Calculated properties

r2SCAN gives SnGe (No. 25) (-1% uniaxial deformation along [010]) (remark: doubtful) a density of states N(E) averaged over approximately E_F ± 0.2 eV of 0.060 states/eV per atom.
PET-OMat-S (machine-learned potential) gives HfMoTi2O8 (C222) (remark: without LO-TO splitting) a maximum zone-center phonon frequency (no LO-TO splitting) of 776 cm^-1.
PBEsol gives PtNi2 (No. 10) (+1% (001) biaxial strain) a density of states N(E) averaged over approximately E_F ± 0.2 eV of 1.622 states/eV per atom, a spin polarisation near the Fermi level of -60.68 %, a maximum spin magnetic moment on a single atom of 0.748 μB, a strain energy per atom of 3.252 meV/atom and an average of the two in-plane principal stresses (tension taken as positive) of 4.385 GPa.
When BaTiO3 (P4mm) is measured, the smallest direct gap is 3.05 eV (tetragonal, single crystal, 298 K, from k^2 extrapolation, optical absorption edge). HSEsol gives tetragonal BaTiO3 a calculated E_g^dir of 3.619 eV.
GFN1-xTB (tight binding) predicts that Ti2V2AlN3 (No. 186) (at a pressure of 12 GPa) has a volume of 8.8 Å³/atom.
RPBE gives ZrTi3MoN5 (No. 160) (-1.6% (0001) biaxial strain) a calculated band gap of 0.00 eV.
HSE06 gives LiCu3O2 (No. 166) a calculated band gap of 2.63 eV.
SevenNet-0 (machine-learned potential) gives ZrTiSi2 (No. 11) (+2% (100) biaxial strain) a strain energy per atom of 9.820 meV/atom and an average of the two in-plane principal stresses (tension taken as positive) of 4.657 GPa.
PBEsol predicts that MgAl2S2Se2 (No. 5) has a mean bond length between the Al site and its 4 nearest neighbours of 2.332 Å.
HSE06@PBE gives GeSiS2Se2 (C2) (+0.5% uniaxial strain along [001]) a calculated band gap of 2.54 eV.
r2SCAN gives In4SbP3 (No. 215) (+1.5% (001) biaxial strain) a volume of 28.3 Å³/atom.
r2SCAN gives Sr2AlBiO6 (No. 123) (remark: doubtful) a density of states N(E) averaged over approximately E_F ± 0.2 eV of 0.049 states/eV per atom.
Experimentally, GaSe (P63/mmc) has an electronic permittivity of 7.44 (hexagonal, in the basal plane). Experimentally, GaSe (phase not stated) has a refractive index of 3 (at 514 nm). PBE+D3(BJ) gives β-GaSe (No. 194) (remark: doubtful) a ⟨ε_∞⟩ of 7.901 and a long-wavelength refractive index n_∞ averaged over polarisation directions of 2.811.
vdW-DF-C09 predicts that Ruddlesden-Popper Ba2SnO4 (I4/mmm) (-3.6% biaxial strain in the (001) plane, other dimensions held) has a min. optical phonon freq. at Γ (imag. as negative) of 109.9 cm^-1.
GFN1-xTB (tight binding) predicts that SnGeSi4N8 (No. 6) has a CBM effective mass of 0.99 m₀.
PBEsol predicts that LaLuAl2O6 (R32) has a min. optical phonon freq. at Γ (imag. as negative) of -124.3 cm^-1.
MS2 predicts that calcite-type MnCO3 has a calculated band gap of 3.01 eV.
rSCAN gives TiWAs2 (No. 44) a volume of 16.4 Å³/atom.
r2SCAN+rVV10 predicts that Ge2BiGaTe5 (No. 160) (remark: doubtful: it includes the strain energy of another functional's geometry) has a formation energy per atom of -0.13 eV/atom.
PBE predicts that HfZr2GeO8 (No. 115) (at a pressure of 16 GPa) has a volume of 10.4 Å³/atom.
PBEsol predicts that BaSrF2Br2 (R-3m) (on the lattice of BaSrF2Cl2) has a calculated band gap of 3.40 eV.
Experimentally, unstrained Li3N (P6/mmm) has a static permittivity of 6 (along c, infrared reflectivity). PBEsol predicts that alpha-Li3N ([0001] axis strained by +1%, remaining dimensions unchanged) (remark: doubtful) has a static dielectric constant κ of 10.9.
PBE+U predicts that Sr2EuCu8Pb3 (No. 58) has a unit cell dimension a of 9.833 Å, a unit-cell edge length b of 13.85 Å and a lattice parameter c of 4.394 Å.
PBEsol gives Ga6PN5 (No. 157) (+1% (0001) biaxial strain) a strain energy per atom of 2.784 meV/atom and an average of the two in-plane principal stresses (tension taken as positive) of 3.455 GPa.
MACE-MPA-0 (machine-learned potential) gives CuRu2P2I2 (No. 216) a bulk elastic modulus of 56 GPa.
r2SCAN gives MgZnO2 (P-4m2) (-0.75% biaxial strain in the (001) plane) a min. optical phonon freq. at Γ (imag. as negative) of 184.1 cm^-1 and a ⟨ε_∞⟩ of 3.438.
r2SCAN predicts that Mg2SSe (No. 123) has a min. optical phonon freq. at Γ (imag. as negative) of 106.3 cm^-1.
PBE gives WTi3Si4 (Pm) a formation energy per atom of -0.58 eV/atom.
PBE+U gives RbCoAs3O9 (No. 1) a volume of 16.1 Å³/atom.
PET-OMat-S (machine-learned potential) gives FeCo2Ni (P2/m) a formation energy per atom of -0.01 eV/atom.
PET-MAD-S 1.6 (machine-learned potential) predicts that Ba2SnTiO6 (No. 38) (-1% (001) biaxial strain) has a volume of 13.4 Å³/atom.
RPBE predicts that SrCu2O3 (No. 65) (-3% (001) biaxial strain) has a density of states N(E) averaged over approximately E_F ± 0.2 eV of 0.317 states/eV per atom, a strain energy per atom of 29.10 meV/atom and an average of the two in-plane principal stresses (tension taken as positive) of -11.35 GPa.